DFT results

Compound & Symmetry & Case & Method & Remark & Result & expt. \\
\hline
K2NiF4-type calcium orthogermanate & - & +0.75% biaxial strain parallel to (001) & TASK & - & mean electron mass 0.49 electron masses & - \\
GeSiC & P$\bar{3}$m1, no. 164 & -2.4% biaxial strain parallel to (0001) & r2SCAN+rVV10 & - & strain normal to the (0001) plane 0.326 % & - \\
Cu$_4$Ti$_3$ & I4/mmm, no. 139 & - & PBEsol & - & volume 13 Å³ per atom & volume 13.86 Å³/atom (diffraction) \\
ordered TiSi$_{0.5}$Ge$_{0.5}$ & C2/m, no. 12 & +1% biaxial strain parallel to (100) & LDA & - & density of states within about 0.2 eV of the Fermi level 0.578 states/eV per atom & - \\
monoclinic BiSrO$_3$ & - & - & r2SCAN-L & - & volume 16 Å³ per atom & volume 15.38 Å³/atom (diffraction) \\
SnMg$_7$ & Fm$\bar{3}$m, no. 225 & (001)-plane biaxial strain: +3%, cell clamped out of plane & HSEsol & - & calculated band gap 0.0 eV & - \\
AlGaZn$_2$La & Imm2, no. 44 & -0.5% biaxial strain parallel to (001) & r²SCAN & - & calculated band gap 0.0 eV & - \\
ordered Sc$_{0.25}$Al$_{0.75}$N & R3m, no. 160 & - & HSE06+BSE & - & binding energy of the lowest direct exciton 0.640 eV; energy of the lowest bright exciton 3.820 eV; refractive index at 589 nm with excitons 2.365 & - \\
Sr2TeSeV4O16 & C2/m & - & r²SCAN & doubtful & hole mass (harmonic mean over directions) 2.510 m_e & - \\
SnGaTi$_4$ & P$\bar{6}$m2, no. 187 & +1% biaxial strain parallel to (0001) & SCAN & - & density of states within about 0.2 eV of the Fermi level 0.966 states/eV per atom & - \\
Hf4ZrS6Se4 & P3m1 & at 2 GPa & HLE16 & - & mean electron mass 0.72 electron masses & - \\
HfS$_2$ (hafnium disulfide) & R$\bar{3}$m, no. 166 & - & DD-PBE0 & - & calculated band gap 1.7 eV & HfS2 (1T octahedral layered, P-3m1): band gap 1.96 eV \\